DFT results

| Formula | Space group | System | Method | Remark | Mean atomic volume [A^3/atom] | measured |
|---|---|---|---|---|---|---|
| ZrIr6Ge3Si3 | P-6m2, hexagonal | - | PET-OMat-S (machine-learned potential) | - | 15.7 | - |
| Pd2Ni6GeSi7 | Pm, monoclinic | ε_[010] = -0.75%, uniaxial | MACE-MPA-0 (machine-learned potential) | - | 12.9 | - |
| Mg2SSe | P3m1, trigonal | - | DFT-r2SCAN | - | 24.4 | - |
| α-cristobalite silicon(IV) oxide | P41212, tetragonal | - | non-SCC DFTB (tight binding) | - | 13.5 | volume 14.40 Å³/atom (338 K, diffraction) |
| SnSi3O8 | Fmm2, orthorhombic | pressure: 2 GPa | SevenNet-l3i5 (machine-learned potential) | - | 19.9 | - |
| HfTi3O8 | C2/m, monoclinic | ε_[010] = -1.5%, uniaxial | PET-MAD-S 1.6 (machine-learned potential) | - | 10.9 | - |
| Ta4WTiC6 | C2/m, monoclinic | biaxial ε∥ = -1.2%, (100) plane | PET-MAD-S 1.6 (machine-learned potential) | - | 10.7 | - |
| cubic yttrium(III) oxide | Ia-3, cubic | - | PET-MAD-S 1.6 (machine-learned potential) | - | 15.0 | volume 14.91 Å³/atom (diffraction) |
| Ga3AlP3Sb | Amm2 | - | DFT (LDA) | - | 21.7 | - |
| hexagonal-diamond germanium | P63/mmc, hexagonal | ε_[11-20] = -0.75%, uniaxial | DFT-PBE | - | 23.8 | unstrained Ge (Fd-3m): volume 22.64 Å³/atom (298 K, diffraction) |
| CoPd | P3m1, trigonal | ε_[1-100] = -0.75%, uniaxial | MACE-MPA-0 (machine-learned potential) | - | 13.4 | - |
| GeScSbSe4 | I-4m2, tetragonal | - | DFT-PBEsol | - | 24.3 | - |
| CuCd5O6 | P31m | - | DFT-PBEsol | - | 15.2 | - |
| c-zirconium oxide | - | - | r2SCAN+rVV10 | - | 10.9 | volume 10.99 Å³/atom (diffraction) |
| LaYN2 | C2/m | - | DFT-PBE | - | 16.8 | - |
| In5As4Sb | R3m, rhombohedral | - | MACE-MPA-0+D3(BJ) (machine-learned potential) | - | 29.9 | - |
| RbFe2S3 | Cmcm, orthorhombic | - | DFT-PBE | - | 22.9 | volume 23.52 Å³/atom (diffraction) |
| Sn3SiC2 | P3m1 | at 3 GPa | DFT-r2SCAN | - | 18.2 | - |
| Mg3CdO4 | Pm-3m | +1% biaxial strain in the (001) plane | PET-OMat-S (machine-learned potential) | - | 11.1 | - |
| TaNbCN | Pmm2, orthorhombic | biaxial ε∥ = +2.4%, (010) plane | DFT-PBE | - | 11.7 | - |
| Pb2TiSnO6 | Pmm2, orthorhombic | - | DFT-PBE | - | 13.8 | - |
| PbTiO2S | Pmm2, orthorhombic | pressure: 3 GPa | LAK | doubtful: it relaxed to a cell whose proportions differ from the given one's by over 8% | 16.7 | - |
| alpha-aluminium oxide | R-3c, rhombohedral | pressure: 3 GPa | PET-OMat-S (machine-learned potential) | - | 8.6 | Al2O3 (R-3c) at ambient pressure: volume 8.47 Å³/atom (diffraction) |
| In5GaSe5S | P3m1 | -1.5% uniaxial strain along [1-100] | PBEsol+D3 | - | 26.4 | - |